Simulation summary

formula, space group, case, measured, functional, remark, atomic volume [Å³/atom]
SrCaMg4In2Sn2, Amm2, -, -, GGA-PBEsol, -, 26.7
ordered Sn₀.₅Ge₀.₅, "Pmna, no. 53", +1% uniaxial strain parallel to [010], -, GFN1-xTB (tight binding), -, 28.4
Hf₄BN₃, "Pm3̄m, no. 221", -, -, AM05, -, 11.8
LaIBr₂, "Cmc2₁, no. 36", +2% uniaxial strain parallel to [100], -, HSE06+D3(BJ), -, 32.8
GdGaO3, C2/m, -, -, SevenNet-0 (machine-learned potential), -, 13.0
MgLuNO, "Pmma, no. 51", -, -, r²SCAN, -, 13.6
CuAlSnSe4, I-4, -2% biaxial strain in the (001) plane, -, r²SCAN, -, 24.6
CuC₂N₃, "Cmcm, no. 63", +2% (001) biaxial strain, -, r2SCAN+D3(BJ), -, 13.3
LiHF₂, "R3̄m, no. 166", -, -, r²SCAN, -, 8.3
Mg₂Sc₆BO, "Fm3̄m, no. 225", -, -, r²SCAN, -, 19.7
InGa₃AlN₅, "R3m, no. 160", -, -, r²SCAN, -, 12.0
AuAl, "P4/nmm, no. 129", -, -, GAM, doubtful: it relaxed to a cell whose proportions differ from the given one's by over 8%, 16.7
ScAlPAs, "R3m, no. 160", -, -, MS1, -, 24.9
B4N2AsP, Pm, -, -, GGA-PBEsol, -, 9.0
1T-PtTe₂, -, -, volume 24.43 Å³/atom (diffraction), LDA, -, 24.1
InScAl₃N₅, "R3m, no. 160", +1.2% uniaxial strain parallel to [0001], -, HSE12, -, 12.2